{"formula": "sodium lithium copper sulfide (Na₃LiCu₂S₃)", "sg": "P4/nmm", "xc": "r²SCAN", "calculated bandgap [eV]": 1.13}
{"formula": "thallium copper iron sulfide (TlCuFe₂S₄)", "sg": "Cm", "xc": "r²SCAN", "calculated bandgap [eV]": 0.88}
{"formula": "ordered Mg₀.₅Zn₀.₅CN₂", "sg": "R3̄m", "xc": "HSE", "calculated bandgap [eV]": 4.17}
{"formula": "NiPdGe", "sg": "P4/nmm", "xc": "r²SCAN", "calculated bandgap [eV]": 0.00}
{"formula": "calcium palladium arsenide (CaPd₂As₂)", "sg": "I4/mmm", "measured": "band gap 0 eV (a metal, no gap)", "xc": "r²SCAN", "calculated bandgap [eV]": 0.00}
{"formula": "BaGaSiH", "sg": "P3m1", "xc": "HSE", "calculated bandgap [eV]": 0.98}
{"formula": "ClO₂F", "sg": "P1", "xc": "r2SCAN+rVV10", "calculated bandgap [eV]": 4.12}
{"formula": "cesium silver copper oxide (Cs₂AgCuO₂)", "sg": "C2/m", "xc": "r2SCANh", "calculated bandgap [eV]": 2.11}
{"formula": "radium bismuth oxide (Ra₂BiO₄)", "sg": "I4/mmm", "xc": "r²SCAN", "calculated bandgap [eV]": 0.00}
{"formula": "indium niobium fluoride (InNbF₆)", "sg": "Fm3̄m", "xc": "GGA-PBE", "calculated bandgap [eV]": 3.23}
{"formula": "Cs₃(SeO₄)F", "sg": "P4̄3m", "xc": "HSE", "calculated bandgap [eV]": 6.03}
{"formula": "magnesium phosphide (MgP₄)", "sg": "P2₁/c", "xc": "DD-r2SCANH", "calculated bandgap [eV]": 1.37}
{"formula": "calcium copper nitride (CaCuN)", "sg": "Pmmm", "xc": "r²SCAN", "calculated bandgap [eV]": 0.26}
{"formula": "Ti-Ni-Pd compound Ti₄Ni₃Pd", "sg": "Amm2", "xc": "r²SCAN", "calculated bandgap [eV]": 0.00}
{"formula": "yttrium aluminum silicide (YAlSi)", "sg": "Cmcm", "xc": "r²SCAN", "calculated bandgap [eV]": 0.00}
{"formula": "FeTiSiO₅", "sg": "Cc", "xc": "r²SCAN", "calculated bandgap [eV]": 1.32}
{"formula": "Rb2U3O9", "sg": "Pmmm", "xc": "HSE", "calculated bandgap [eV]": 2.76}
{"formula": "TiTaN2", "sg": "P63/mmc", "case": "no spin", "xc": "r²SCAN", "calculated bandgap [eV]": 0.00}
{"formula": "magnesium thorium bromide (Mg₂ThBr₆)", "sg": "P3m1", "xc": "HSE", "calculated bandgap [eV]": 0.68}
{"formula": "strontium sulfide (SrS₂)", "sg": "I4/mcm", "measured": "SrS2 (C2/c): band gap 2.47 eV (nanostructure, diffuse reflectance)", "xc": "HSE", "calculated bandgap [eV]": 2.35}
{"formula": "potassium scandium fluoride (KSc₂F₇)", "sg": "Cmmm", "xc": "HSE", "calculated bandgap [eV]": 8.35}
{"formula": "sodium lead lanthanum fluoride (NaPbLaF₆)", "sg": "P3", "xc": "HSE", "calculated bandgap [eV]": 6.61}
{"formula": "calcium cobalt boride (CaCoB)", "sg": "P4/nmm", "xc": "r2SCAN+rVV10", "calculated bandgap [eV]": 0.00}
{"formula": "Sb2O5", "sg": "C2/c", "measured": "Sb2O5 (phase not stated): band gap 3.0 eV (anodic passive film on the metal)", "xc": "HSE", "calculated bandgap [eV]": 2.33}
{"formula": "strontium vanadium oxide (Sr₂VO₄)", "sg": "P2₁/c", "measured": "Sr2VO4 (I4/mmm): band gap 0.2 eV (film, optical conductivity)", "xc": "r2SCAN+U", "calculated bandgap [eV]": 1.20}
{"formula": "chalcopyrite MgSiAs₂", "measured": "band gap 1.83 eV", "xc": "HSE", "calculated bandgap [eV]": 1.81}
{"formula": "AlSi₂N₃H₂", "sg": "Cmc2₁", "xc": "GGA-PBE", "calculated bandgap [eV]": 4.49}
{"formula": "platinum gold selenide (PtAuSe₃)", "sg": "C2/m", "xc": "HSE", "calculated bandgap [eV]": 0.60}
{"formula": "Ca2Ir3Pt3B4", "sg": "P6/mmm", "xc": "r²SCAN", "calculated bandgap [eV]": 0.00}
{"formula": "Rb4OI2", "sg": "I4/mmm", "xc": "HSE", "calculated bandgap [eV]": 2.02}
{"formula": "antifluorite K₂Se", "case": "start: r²SCAN", "xc": "GW (G0W0@r2SCAN)", "calculated bandgap [eV]": 4.10}
{"formula": "MgNiGeO₄", "sg": "Imma", "xc": "r2SCAN+U", "calculated bandgap [eV]": 3.85}